{"compound": "AlZnHf", "space_group": "Imma", "method": "r²SCAN", "remark": "metallic, and in good metals electrons carry most of the heat", "bulk-to-shear modulus ratio": 1.35, "longitudinal speed of sound [km s⁻¹]": 5.25, "shear-wave speed cs [km s⁻¹]": 3.20, "average elastic wave velocity vm [km s⁻¹]": 3.53, "Debye temperature TD [K]": 413, "κph,min [W/mK]": 1.0}
{"compound": "Y4Ni3Rh", "space_group": "Pmm2", "method": "r²SCAN", "remark": "metallic, and in good metals electrons carry most of the heat", "bulk-to-shear modulus ratio": 3.25, "longitudinal speed of sound [km s⁻¹]": 4.30, "shear-wave speed cs [km s⁻¹]": 2.01, "average elastic wave velocity vm [km s⁻¹]": 2.26, "Debye temperature TD [K]": 246, "κph,min [W/mK]": 0.62}
{"compound": "brannerite-type V2MgO6", "method": "r²SCAN", "bulk-to-shear modulus ratio": 1.50, "longitudinal speed of sound [km s⁻¹]": 5.51, "shear-wave speed cs [km s⁻¹]": 3.28, "average elastic wave velocity vm [km s⁻¹]": 3.63, "Debye temperature TD [K]": 482, "κph,min [W/mK]": 1.3}
{"compound": "HfO2", "space_group": "C2/m", "method": "r²SCAN", "bulk-to-shear modulus ratio": 3.30, "longitudinal speed of sound [km s⁻¹]": 5.66, "shear-wave speed cs [km s⁻¹]": 2.63, "average elastic wave velocity vm [km s⁻¹]": 2.96, "Debye temperature TD [K]": 361, "κph,min [W/mK]": 1.0, "lab value": "HfO2 (P21/c): Debye temperature 484 K (polycrystal, from elastic constants, from sonic-resonance elastic moduli)"}
{"compound": "Ag5CaSbO6", "space_group": "P-31c", "method": "r²SCAN", "bulk-to-shear modulus ratio": 4.34, "longitudinal speed of sound [km s⁻¹]": 4.56, "shear-wave speed cs [km s⁻¹]": 1.91, "average elastic wave velocity vm [km s⁻¹]": 2.16, "Debye temperature TD [K]": 265, "κph,min [W/mK]": 0.79}
{"compound": "ordered W0.25Mo0.75TeSe", "space_group": "P3m1", "method": "r2SCAN+rVV10", "bulk-to-shear modulus ratio": 1.37, "longitudinal speed of sound [km s⁻¹]": 3.39, "shear-wave speed cs [km s⁻¹]": 2.06, "average elastic wave velocity vm [km s⁻¹]": 2.28, "Debye temperature TD [K]": 238, "κph,min [W/mK]": 0.52}
{"compound": "GaAu3Cu", "space_group": "P-1", "method": "r²SCAN", "remark": "metallic, and in good metals electrons carry most of the heat", "bulk-to-shear modulus ratio": 7.31, "longitudinal speed of sound [km s⁻¹]": 3.30, "shear-wave speed cs [km s⁻¹]": 1.12, "average elastic wave velocity vm [km s⁻¹]": 1.28, "Debye temperature TD [K]": 151, "κph,min [W/mK]": 0.49}
{"compound": "Cs3Ga2F9", "space_group": "P63/mmc", "method": "r²SCAN", "bulk-to-shear modulus ratio": 2.08, "longitudinal speed of sound [km s⁻¹]": 2.98, "shear-wave speed cs [km s⁻¹]": 1.61, "average elastic wave velocity vm [km s⁻¹]": 1.80, "Debye temperature TD [K]": 204, "κph,min [W/mK]": 0.50}